When ordered Sn0.5Si0.5O2 [F-43m] is calculated with PBE0@PBE, the theoretical energy band gap is 5.5 eV.

We ran GFN1-xTB (tight binding) on Ti2CN [R-3m] (+2.25% biaxial strain in the (0001) plane) and found that its atomic volume is 10 Å³/atom.

We ran PET-MAD-S 1.6 (machine-learned potential) on HfWC2 [R-3m] (-1.2% biaxial strain in the (11-20) plane) and found that its atomic volume is 11 Å³/atom.

We ran rVV10 on TaBiSr2O6 [Pmm2] and found that its heat of formation is -2.6 eV per atom.

We ran r2SCAN meta-GGA on LaAuSn [P63mc] and found that its atomic volume is 26 Å³/atom.

Experiment gives AlGaO3 (alloy, R-3c) a band gap of 6.45 eV (film, XPS energy-loss onset). We ran DFT (PBEsol) on AlGaO3 [R32] and found that its theoretical smallest direct gap is 3.807 eV.

Measurements on unstrained In0.5Ga0.5P (alloy, F-43m) find a band gap of 1.9 eV (295 K). We ran DFT (PBE) on ordered In0.5Ga0.5P [P3m1] (-2.25% biaxial strain in the (10-10) plane) and found that its theoretical smallest direct gap is 0.586 eV.

We ran DFT-LDA on YPtZn [I4mm] (+0.75% shear strain between [001] and [100]) and found that its density of states within about 0.2 eV of the Fermi energy is 0.454 states/eV per atom and its average Fermi velocity is 5.236 10⁵ m/s.

We ran HSE06@PBE on a sheet of WMoTe4 (+2.4% biaxial strain in its plane) and found that its theoretical smallest direct gap is 1.331 eV.

When NbScCa2O6 [Pmm2] is calculated with DFT (PBE) (remark: doubtful), the effective mass of electrons is 1.04 m0.

When GeBiSbS4 [R3m] is calculated with r2SCAN+rVV10 (remark: doubtful: it includes the strain energy of another functional's geometry), the heat of formation is -0.3 eV per atom.

When SnNiRhMn (L2_1 Heusler, Fm-3m) is measured, the saturation moment per atom is 1.01 μB. When SnNiRhMn [F-43m] is calculated with DFT-LDA, the net magnetic moment μ is 1.0 Bohr magnetons per atom.

When SnCoCuAg [F-43m] (at 10 GPa) is calculated with DFT (PBEsol) (remark: doubtful), the net magnetic moment μ is 0.1 Bohr magnetons per atom.

When a sheet of CoVS2Br2 is calculated with DFT-LDA, the largest local spin magnetic moment μ_spin is 1.557 Bohr magnetons.

When a two-dimensional (2D) nanosheet of ordered MoS0.5Se1.5 is calculated with HSE06@PBE, the theoretical smallest direct gap is 1.934 eV.

We ran PBE+D3(BJ) on W3Ti2 [Fmmm] (-1.5% biaxial strain in the (010) plane) and found that its density of states within about 0.2 eV of the Fermi energy is 1.075 states/eV per atom, its strain energy is 8.100 meV per atom and its mean biaxial stress (tension positive) is -5.700 GPa.